YSc6InN8 (yttrium scandium indium nitride) (space group #12), +1% biaxial strain in the (001) plane | DFT (PBEsol) | theoretical smallest direct gap 0.338 eV
CsAg2PS4 (space group I-42m) | DFT (PBEsol) | volume 23 Å³ per atom
HfZrMoTiO8 (space group #16), +0.8% uniaxial strain along [010] | DFT (PBEsol) | net magnetic moment 0.2 μB per atom
Cd2Hg2STe3 (space group #156), +1% biaxial strain in the (0001) plane | rMS-RPBEl | volume 34 Å³ per atom
B2 CoFe | DFT (r2SCAN) | net magnetic moment 2.4 μB per atom [lab value: saturation moment per atom 2.35 μB (CuZn type, 0 K, ordered state)]
Ga4BP5 (space group #119) | DFT (r2SCAN) | volume 18 Å³ per atom
MgIr2CoC (magnesium iridium cobalt carbide) (space group #123) | DFT (r2SCAN) | net magnetic moment 0.3 μB per atom
ZrHf4Co intermetallic (space group #123), on the lattice of ZrTi4Co | DFT (PBEsol) | density of states within about 0.2 eV of the Fermi level 0.853 states/eV per atom
Fe2CoAlC (space group P4/mmm), at 3 GPa | OFR2 | density of states within about 0.2 eV of the Fermi level 0.741 states/eV per atom | spin polarisation near the Fermi level -44.16 % | largest spin moment on one atom 1.014 μB
PtS (space group P63mc) | SOGGA (remark: doubtful: it relaxed to a cell whose proportions differ from the given one's by over 8%) | volume 18 Å³ per atom [lab value: PtS (P42/mmc): volume 18.36 Å³/atom (diffraction)]
CoNi7Si2 (cobalt nickel silicide) (space group #139) | DFT (PBEsol) (remark: not the ground state; doubtful) | density of states within about 0.2 eV of the Fermi level 0.861 states/eV per atom | spin polarisation near the Fermi level -53.55 %
antimony selenoiodide (SbSeI) (space group #186) | MS1 | theoretical smallest direct gap 1.442 eV